Computed values

YCo4Ga (Cccm) was studied in r2SCAN, where its mean atomic volume equals 14.5 A^3/atom.
Within r2SCAN, Lu8Si8O27 (P1) is found to have a mean atomic volume of 12.8 A^3/atom.
In3Al5O12 (Ia-3d) was studied in r2SCAN, where its mean atomic volume equals 10.4 A^3/atom.
Within r²SCAN+rVV10, wurtzite BP is found to have a mean atomic volume of 11.6 A^3/atom. When BP (F-43m) is measured, the volume is 11.68 Å³/atom (diffraction).
Within r2SCAN, covellite CuS (P63/mmc) is found to have a mean atomic volume of 16.8 A^3/atom. Measurements on it find a volume of 16.82 Å³/atom (55 K, diffraction).
Within rev-vdW-DF2, KSn2Sb2 (R-3m) is found to have a mean atomic volume of 33.8 A^3/atom.
Within r2SCAN, Zr2Co2Ga3Al7 (Pma2) is found to have a mean atomic volume of 15.8 A^3/atom.
PdGe11O24 (P-1) was studied in r²SCANh, where its mean atomic volume equals 9.1 A^3/atom.
Within r²SCAN+rVV10, KHf4N5 (R-3m) is found to have a mean atomic volume of 12.8 A^3/atom.
GeSiO4 (C2221) was studied in r2SCAN, where its mean atomic volume equals 14.3 A^3/atom.
Within r2SCAN, MnIrTe4 (P2/m) is found to have a mean atomic volume of 25.6 A^3/atom.
MgCo3Al8O16 (P-4m2) was studied in r²SCAN+U, where its mean atomic volume equals 9.5 A^3/atom.
Within HSE06, BeGeP2 (Pna21) is found to have a mean atomic volume of 17.4 A^3/atom.
Within PBEsol, Ti7TeO16 (Cm) is found to have a mean atomic volume of 11.8 A^3/atom.
ordered K0.25Na0.75GaTe2 (Cc) was studied in r²SCAN+rVV10, where its mean atomic volume equals 31.8 A^3/atom.
Within r²SCAN+rVV10, WC-type TaN is found to have a mean atomic volume of 10.7 A^3/atom. As measured, it has a volume of 10.78 Å³/atom (diffraction).
Sr6CaMg4O5N4 (R-3m) was studied in r2SCAN, where its mean atomic volume equals 15.4 A^3/atom.
LiNi2ScO4 (Cmmm) was studied in r²SCAN+U+rVV10, where its mean atomic volume equals 9.4 A^3/atom.
Within r²SCANh, CaSn2Te3 (Immm) is found to have a mean atomic volume of 32.6 A^3/atom.
MgMoB4 (Pbam) was studied in r2SCAN, where its mean atomic volume equals 9.7 A^3/atom.
Within r2SCAN, RbAg2NbS4 (I222) is found to have a mean atomic volume of 26.1 A^3/atom.
MgSiP2 (Pna21) was studied in r²SCAN+rVV10, where its mean atomic volume equals 20.8 A^3/atom. In the lab, MgSiP2 (I-42d) shows a volume of 20.65 Å³/atom (diffraction).
Mn3In2Cl8 (C2/m) was studied in r²SCAN+rVV10, where its mean atomic volume equals 25.3 A^3/atom.
Mg6ScHf5N12 (F222) was studied in r2SCAN, where its mean atomic volume equals 11.1 A^3/atom.